Calculated properties

* (110) tetragonal GdPtSi surface (space group I4₁md, no. 109), 5.8 Å film: r2SCAN electron work function 3.79 eV
* triclinic ordered Ga₀.₆₂₅Al₀.₃₇₅P₀.₆₂₅As₀.₃₇₅ (space group P1, no. 1): LDA computed maximum bandgap in the neighbourhood of the Fermi energy 0.461 eV, computed energy gap between occupied and unoccupied states 0.461 eV
* Hf3Nb4C2N5 (space group Cm), neutral N vacancy (site 3 of 5), 42-atom cell: OFR2 near-Fermi-level density of states (DOS, window half-width ≈ 0.4 eV) 0.341 states/eV per atom
* tetragonal Ti₂Ir₂Sn (space group P4/mbm, no. 127), neutral Ti vacancy, 30-atom cell: HSE06 near-Fermi-level density of states (DOS, window half-width ≈ 0.4 eV) 0.408 states/eV per atom
* 3R-YCuO₂, substitutional Sn on the Y site, 1 in 7: LC-ωPBE (remark: doubtful) computed maximum bandgap in the neighbourhood of the Fermi energy 5.827 eV; vs experiment: undoped YCuO2 (phase not stated): optical gap = 3.5 eV
* (110) cubic Cs₂SiH₆ surface (space group Fm-3m, no. 225), 5.9 Å film: N12 VBM depth below vacuum 3.85 eV
* tetragonal ordered LaRh₂Ge₁.₅Si₀.₅ (space group P-4m2, no. 115), substitutional Au on the Rh site (site 1 of 3), 1 in 16: MS-B86bl near-Fermi-level density of states (DOS, window half-width ≈ 0.4 eV) 0.610 states/eV per atom
* AuAg₆Zn₂, slab model of the (110) surface, about 11 Å thick (on the ordered crystal's own axes), with In for the outermost Ag: LDA (remark: doubtful: the cells may differ in a second way, such as a distortion that only some of them made, so their differences needn't come from the stated change) electron work function 4.43 eV
* (10-11) hexagonal MgB₂ surface, 6.3 Å film: rMS-RPBEl electron work function 3.51 eV
* (10-10) trigonal La₆Co₂Ni surface (space group P-31m, no. 162), 11.9 Å film: PBEsol specific surface energy 1.01 J/m^2
* full-Heusler TiRu₂Si: PBEsol near-Fermi-level density of states (DOS, window half-width ≈ 0.4 eV) 0.061 states/eV per atom
* monoclinic ordered Ga₀.₄Al₀.₆P₀.₅Sb₀.₅ (space group Cm, no. 8): HSE06 lattice constant a 33.64 Å, unit-cell parameter b 4.117 Å, unit-cell parameter c 7.122 Å, interaxial angle β in the conventional cell 94.07 °
* chalcopyrite AgAlSe₂ (space group I-42d, no. 122): HSE06 volume 24.7 Å^3/atom; vs experiment: volume = 23.83 Å³/atom (diffraction)
* SrPdPO5 (space group C2/c), neutral Li interstitial, 32-atom cell, from the pure elements: LDA (remark: doubtful: it includes the strain energy of another functional's geometry) formation enthalpy -3.22 eV
* monoclinic Ru₃Pt₄NiAl₄ (space group Cm, no. 8), neutral Al vacancy (next to 3 Al, 4 Pt and 3 Ru), 36-atom cell: r2SCAN near-Fermi-level density of states (DOS, window half-width ≈ 0.4 eV) 0.700 states/eV per atom
* orthorhombic SrGa₂Al (space group Pnma, no. 62): TM (remark: doubtful: it includes the strain energy of another functional's geometry) formation energy from the elements -0.41 eV atom⁻¹
* chalcopyrite AgInSe₂ (space group I-42d, no. 122): HSE06 computed bandgap 0.93 eV; vs experiment: band gap = 1.19 eV (optical transmission edge)
* hexagonal Sc₆RuTe₂ (space group P-62m, no. 189): WC near-Fermi-level density of states (DOS, window half-width ≈ 0.4 eV) 0.996 states/eV per atom
* Si5Ge3Sn2 (space group Cm), neutral Si vacancy (site 1 of 5), 30-atom cell, from the pure elements: SCAN (remark: doubtful: it includes the strain energy of another functional's geometry) formation enthalpy 2.56 eV
* tetragonal Ca₃Cu₂ (space group P4/mbm, no. 127), substitutional Na on the Ca site (6-fold site), 1 in 18: PET-OMAD-S (machine-learned potential) substitution energy 0.78 eV
* (110) cubic TaMnFeSn surface (space group F-43m, no. 216), 8.6 Å film: r2SCAN+rVV10 specific surface energy 1.64 J/m^2
* trigonal Mg₆IrPd₂ (space group P-3m1, no. 164), neutral Mg vacancy (next to 3 Ir, 7 Mg and 4 Pd), 36-atom cell: PBEsol near-Fermi-level density of states (DOS, window half-width ≈ 0.4 eV) 0.357 states/eV per atom
* AgNCO (space group R-3): DD-r2SCANH+SOC computed maximum bandgap in the neighbourhood of the Fermi energy 5.684 eV, computed energy gap between occupied and unoccupied states 5.684 eV
* (100) monoclinic TiMo₈ surface (space group C2/m, no. 12), 12.0 Å film: SG4 (remark: doubtful: it includes the strain energy of another functional's geometry) specific surface energy 3.47 J/m^2
* hexagonal Mg₄IrPdGe₂ (space group P-6m2, no. 187), neutral Pd vacancy, 32-atom cell: SCAN near-Fermi-level density of states (DOS, window half-width ≈ 0.4 eV) 0.223 states/eV per atom
* tetragonal ordered Cs₀.₅K₀.₅InPb (space group P4mm, no. 99), neutral interstitial Cs, 24-atom cell: PBEsol (remark: doubtful) near-Fermi-level density of states (DOS, window half-width ≈ 0.4 eV) 0.217 states/eV per atom
* tetragonal PtAl₄Si (space group P4/mmm, no. 123), neutral Si vacancy, 24-atom cell, from the pure elements: HSE06 (remark: doubtful: it includes the strain energy of another functional's geometry) formation enthalpy 0.95 eV
* ScAg2Zn (space group Cmcm), (110) surface, 10.2 Å film: WC near-Fermi-level density of states (DOS, window half-width ≈ 0.2 eV) 0.492 states/eV per atom
* monoclinic TaTiCo₄Al₁₀ (space group C2/m, no. 12): SevenNet-0 (machine-learned potential) (remark: doubtful: the cell and its end members may not have kept one structure) E_mix (ref. TiCo₂Al₅ and TaCo₂Al₅, both P2/m) -0.481 meV/atom
* Ti4N (space group Cmmm), neutral N interstitial, 30-atom cell: AM05 near-Fermi-level density of states (DOS, window half-width ≈ 0.4 eV) 0.868 states/eV per atom
* (001) tetragonal Sc₄BBi₂ surface (space group I4/mmm, no. 139), 15.0 Å film: r2SCAN specific surface energy 0.53 J/m^2
* pyrochlore Lu₂Ge₂O₇ (space group Fd-3m, no. 227), substitutional Sb on the Ge site, 1 in 8: PBEsol substitution energy 2.89 eV